First-principles data

monoclinic ordered CuAlS1.5Te0.5 [C2], ε_biax = +2.25% in the (100) plane / HSE06 / calculated band gap 2.30 eV
clausthalite (lead selenide) / r2SCANh+SOC / calculated band gap 0.32 eV [lab value: band gap 0.27 eV (approximate)]
orthorhombic molybdenum diphosphide [Cmc2_1], under biaxial strain of +2% in the (100) plane, other dimensions fixed / HSE06 / calculated band gap 0.00 eV [lab value: unstrained MoP2 (orthorhombic Cmc21): band gap 0 eV (metallic, no gap)]
orthorhombic W2CuPt [Pmmm] / PBEsol / calculated band gap 0.00 eV
Mg2YSi2 [P4/mmm], +0.8% biaxial strain in the (001) plane / PBEsol / calculated band gap 0.00 eV
Mn5Al [P4/mmm] / r2SCAN (remark: doubtful) / calculated band gap 0.00 eV
TaTiMo2 [C2/m] / PBEsol / calculated band gap 0.00 eV
triclinic ordered In0.5Al0.25Ga0.25Se [P1], ε_biax = -1.6% in the (001) plane / optB88-vdW / calculated band gap 0.24 eV
hexagonal LiAuC2 [P-6m2] / PBEsol / calculated band gap 1.13 eV
wurtzite manganese(II) oxide / HISS (remark: not the ground state; doubtful) / calculated band gap 1.29 eV [lab value: MnO (Fm-3m): band gap 3.6 eV]
rhombohedral Sn3S3Se2Te [R3] / DD-RSH-CAM / calculated band gap 1.22 eV
orthorhombic Hg2ZnSeTe2 [Imm2], uniaxially strained by -3.6% along [100] / HSE06 / calculated band gap 0.19 eV
orthorhombic CdMg2SeTe2 [C222], lattice parameters set to CdMg2STe2 values / r2SCAN / calculated band gap 1.51 eV
trigonal In3Ga2AlSb6 [P3m1] / LDA / calculated band gap 0.00 eV
Ca4S3Se [P4/mmm] / HSE06 / calculated band gap 3.26 eV
trigonal SiGe4C [P3m1], 6 GPa / AM05+SOC / calculated band gap 0.00 eV
CaZnGe [F-43m] / vdW-DF / calculated band gap 0.00 eV
orthorhombic CaGaAlS4 [Cmcm] / B3LYP / calculated band gap 3.16 eV
NaPd2 [Fd-3m] / optB88-vdW / calculated band gap 0.00 eV
rhombohedral Co2NiGe2 [R3m], 8 GPa / HSE12 / calculated band gap 0.00 eV
tetragonal BaPtGa [P4/nmm] / optB88-vdW / calculated band gap 0.00 eV
Si2GeSn [Fmm2], at 1 GPa / r2SCAN (remark: doubtful: the gap is so narrow that the bands may be crossed or inverted) / calculated band gap 0.05 eV
orthorhombic Ag3Al [Pmm2], lattice parameters set to Ag3In values / SCAN / calculated band gap 0.00 eV
orthorhombic Sn2Ge5C [Cmm2], ε_biax = +1.6% in the (100) plane / HSE06 / calculated band gap 0.00 eV
orthorhombic CdPb2S3 [Immm], ε_biax = -1.6% in the (001) plane / evGW0@r2SCAN / calculated band gap 1.05 eV
rhombohedral Bi3AsSe6 [R3m], under biaxial strain of +2% in the (0001) plane, other dimensions fixed / HSE06+D3(BJ) / calculated band gap 0.54 eV
rhombohedral Sc2ZnSnO6 [R3] / LDA+U / calculated band gap 3.41 eV
tetragonal MgTeO4 [I-4], lattice parameters set to MgSeO4 values / MS0 / calculated band gap 3.51 eV
Au2CdHfSe2Te2 [Fmm2] / HSE06 / calculated band gap 1.11 eV
tetragonal GaAl2P2Sb [I-4m2], -3.6% axial strain along [001] at fixed cross-section / WC / calculated band gap 0.80 eV
monoclinic K2CdSnS4 [C2], uniaxially strained by +1.6% along [010] / AM05 / calculated band gap 2.03 eV [lab value: unstrained K2CdSnS4 (monoclinic): band gap 2.2 eV]
monoclinic ordered Ga1.5Al0.5Se0.5S2.5 [Cm] / PBEsol / calculated band gap 0.89 eV